Computed values

FeNiPd7 [Fmm2]; r2SCAN; cell volume per atom: 14.2 Å³ per atom
Sc4Au3In [R-3m], at 3 GPa; PBEsol; cell volume per atom: 19.0 Å³ per atom
Sc2AgIn [P4/mmm], at 1 gigapascals; r2SCAN; cell volume per atom: 20.9 Å³ per atom
ordered Ta0.5Nb0.5Mo4 [Cmmm]; HSE06; cell volume per atom: 15.9 Å³ per atom
Ba3MoSe6 [C2/m]; PET-OMAD-S (machine-learned potential); cell volume per atom: 30.1 Å³ per atom
CaPb2SnTe4 [P2/m]; PBEsol; cell volume per atom: 32.5 Å³ per atom
CoCuSn4 [P4/mmm]; LDA; cell volume per atom: 19.8 Å³ per atom
ordered AlP0.8As0.2 [I-4], at 2 gigapascals; PET-OMat-S (machine-learned potential); cell volume per atom: 20.9 Å³ per atom
WMo2 [Fmmm]; vdW-DF2; cell volume per atom: 16.9 Å³ per atom
ZnPbSn2S2Se2 [P2/m]; r2SCAN; cell volume per atom: 24.8 Å³ per atom
Pt3Si2 [R-3m]; optPBE-vdW; cell volume per atom: 16.9 Å³ per atom
white phosphorus [P-1], at 0.5 gigapascals; r2SCAN+D3(BJ)-ATM; cell volume per atom: 25.0 Å³ per atom [experiment: P (P-1) at ambient pressure: volume 26.47 Å³/atom (158 K, diffraction)]
titanite-type CaGe2O5 [C2/c], (001)-plane biaxial strain: -1%; rigid-ion Morse (force field); cell volume per atom: 11.7 Å³ per atom [experiment: unstrained CaGe2O5 (P1): volume 11.28 Å³/atom (diffraction)]
ordered AuIn0.5Al0.5SSe [C2], (010)-plane biaxial strain: -3%; PBEsol; cell volume per atom: 23.2 Å³ per atom
WCu2 [I4/mmm]; BEEF-vdW; cell volume per atom: 13.6 Å³ per atom
NiPtAl2 [P4/mmm], uniaxial strain ε = -1.6% along [001]; r2SCAN+rVV10; cell volume per atom: 13.1 Å³ per atom